Simulation summary

Calculations on rock salt columbium carbide in Fm-3m, No. 225 with DFT (LDA) (remark: without LO-TO splitting) yield a highest-frequency Γ mode without LO–TO splitting of 553 cm⁻¹. In experiments on NbC (Fm-3m), the zone-centre TO phonon is 17 THz, or 567 cm⁻¹ (zone-centre optical mode, TO and LO not distinguished).
With AM05, we obtain for AlTaWTi in F-43m, No. 216 (using the TiWMoAl cell parameters) (remark: without LO-TO splitting) a highest-frequency Γ mode without LO–TO splitting of 349 cm⁻¹.
With DFT-PBEsol, we obtain for NbRu2Al in Fm-3m (remark: without LO-TO splitting) a highest-frequency Γ mode without LO–TO splitting of 308 cm⁻¹.
With PET-OMAD-S (machine-learned potential), we obtain for antifluorite Na2Se in Fm-3m (remark: without LO-TO splitting) a highest-frequency Γ mode without LO–TO splitting of 173 cm⁻¹.
Calculations on cubic antiperovskite K₃OI (at 4 GPa) with DFT-PBEsol (remark: without LO-TO splitting) yield a highest-frequency Γ mode without LO–TO splitting of 293 cm⁻¹.
With DFT-r2SCAN, we obtain for AuIn2 in Fm-3m (+1% biaxial strain in the (111) plane) (remark: without LO-TO splitting) a highest-frequency Γ mode without LO–TO splitting of 119 cm⁻¹.
With DFT-PBEsol, we obtain for B1 burnt lime (at 10 GPa) (remark: without LO-TO splitting) a highest-frequency Γ mode without LO–TO splitting of 327 cm⁻¹. In experiments on CaO (Fm-3m) at ambient pressure, the highest zone-centre phonon is 295 cm⁻¹ (infrared dielectric response).
Calculations on ScAlN2 in P-4m2 (+1.5% biaxial strain in the (100) plane) with DFT-PBEsol (remark: without LO-TO splitting) yield a highest-frequency Γ mode without LO–TO splitting of 643 cm⁻¹.
With DFT-PBEsol, we obtain for chalcopyrite copper aluminum selenide (remark: without LO-TO splitting) a highest-frequency Γ mode without LO–TO splitting of 360 cm⁻¹.
Calculations on BeCdSSe in P3m1 with MACE-MPA-0 (machine-learned potential) (remark: without LO-TO splitting) yield a highest-frequency Γ mode without LO–TO splitting of 517 cm⁻¹.
Calculations on In2AlAs3 in P-3m1 with DFT (LDA) (remark: without LO-TO splitting) yield a highest-frequency Γ mode without LO–TO splitting of 228 cm⁻¹.
Calculations on AgGa in P-6m2 with DFT-PBEsol (remark: without LO-TO splitting) yield a highest-frequency Γ mode without LO–TO splitting of 186 cm⁻¹.
With DFT (LDA), we obtain for rock salt calcium monosulfide in Fm-3m, No. 225 (at 2 GPa) (remark: without LO-TO splitting) a highest-frequency Γ mode without LO–TO splitting of 257 cm⁻¹. In the lab, CaS (Fm-3m) at ambient pressure shows a highest zone-centre phonon of 229 cm⁻¹ (single crystal, infrared reflection).
Calculations on Mo2AsSb in P-6m2 with DFT-r2SCAN (remark: without LO-TO splitting) yield a highest-frequency Γ mode without LO–TO splitting of 273 cm⁻¹.
Calculations on MoWSi in F-43m, No. 216 with DFT-PBEsol (remark: without LO-TO splitting) yield a highest-frequency Γ mode without LO–TO splitting of 270 cm⁻¹.
With DFT-PBEsol, we obtain for CuAu-ordered InGaP2 in P-4m2 (remark: without LO-TO splitting) a highest-frequency Γ mode without LO–TO splitting of 337 cm⁻¹. Experiment gives InGaP2 (alloy, F-43m) a highest zone-centre phonon of 372 cm⁻¹ (infrared transmission).
With DFT-PBEsol, we obtain for cubic caesium silver antimony chloride (under biaxial strain of +3.6% in the (111) plane) (remark: without LO-TO splitting) a highest-frequency Γ mode without LO–TO splitting of 255 cm⁻¹. As measured, unstrained Cs2AgSbCl6 (Fm-3m) has a highest zone-centre phonon of 288 cm⁻¹ (powder, Raman).
Calculations on 3C-aluminium nitride with DFT-PBEsol (remark: without LO-TO splitting) yield a highest-frequency Γ mode without LO–TO splitting of 652 cm⁻¹. Measurements on AlN (F-43m) find a highest zone-centre phonon of 646 cm⁻¹ (film, infrared spectroscopic ellipsometry).
Calculations on SnAuCd in P6₃/mmc, No. 194 with MACE-MPA-0 (machine-learned potential) (remark: without LO-TO splitting) yield a highest-frequency Γ mode without LO–TO splitting of 121 cm⁻¹.
Calculations on rock-salt SrSe in Fm-3m (-2.4% biaxial strain in the (001) plane) with DFT-PBEsol (remark: without LO-TO splitting) yield a highest-frequency Γ mode without LO–TO splitting of 162 cm⁻¹. When unstrained SrSe (Fm-3m) is measured, the zone-centre TO phonon is 141 cm⁻¹.
With DFT-PBE, we obtain for Hf₂CP in P-3m1, No. 164 (remark: without LO-TO splitting) a highest-frequency Γ mode without LO–TO splitting of 533 cm⁻¹.
With DFT-PBEsol, we obtain for NaYS₂ (sodium yttrium sulfide) in R-3m, No. 166 (at 2 GPa) (remark: without LO-TO splitting) a highest-frequency Γ mode without LO–TO splitting of 281 cm⁻¹. When NaYS2 (R-3m) at ambient pressure is measured, the highest zone-centre phonon is 279 cm⁻¹ (powder, Raman).
With SevenNet-l3i5 (machine-learned potential), we obtain for Al₆WZr in P4/mmm, No. 123 (remark: without LO-TO splitting) a highest-frequency Γ mode without LO–TO splitting of 346 cm⁻¹.
With DFT (LDA), we obtain for TaHfC2 in P-3m1 (remark: without LO-TO splitting) a highest-frequency Γ mode without LO–TO splitting of 657 cm⁻¹.
With DFT-PBEsol, we obtain for Na₂Te (disodium telluride) in Fm-3m, No. 225 (at 6 GPa) (remark: without LO-TO splitting) a highest-frequency Γ mode without LO–TO splitting of 209 cm⁻¹.
With PET-OMAD-S (machine-learned potential), we obtain for calcite-type GaBO3 in R-3c (remark: without LO-TO splitting) a highest-frequency Γ mode without LO–TO splitting of 1223 cm⁻¹.
With PET-OMAD-S (machine-learned potential), we obtain for tetragonal barium molybdate(VI) (remark: without LO-TO splitting) a highest-frequency Γ mode without LO–TO splitting of 877 cm⁻¹. Measurements on it find a highest zone-centre phonon of 892 cm⁻¹ (spontaneous Raman).
With PET-OMAD-S (machine-learned potential), we obtain for fluorite cadmium difluoride (at 5 GPa) (remark: without LO-TO splitting) a highest-frequency Γ mode without LO–TO splitting of 325 cm⁻¹. In experiments on CdF2 (Fm-3m) at ambient pressure, the highest zone-centre phonon is 315 cm⁻¹ (300 K, Raman scattering).
Calculations on defect chalcopyrite CdGa2Se4 in I-4 with DFT-PBEsol (remark: without LO-TO splitting) yield a highest-frequency Γ mode without LO–TO splitting of 253 cm⁻¹. Experimentally, CdGa2Se4 (I-4) has a highest zone-centre phonon of 257 cm⁻¹ (single crystal, room-temperature Raman).
Calculations on MoPt2-type Pt₂V with DFT-PBEsol (remark: without LO-TO splitting) yield a highest-frequency Γ mode without LO–TO splitting of 235 cm⁻¹.
With PET-OMAD-S (machine-learned potential), we obtain for L10 titanium monoaluminide (at 2 GPa) (remark: without LO-TO splitting) a highest-frequency Γ mode without LO–TO splitting of 316 cm⁻¹.
With GFN1-xTB (tight binding), we obtain for WC-type zirconium monosulfide (remark: without LO-TO splitting) a highest-frequency Γ mode without LO–TO splitting of 213 cm⁻¹.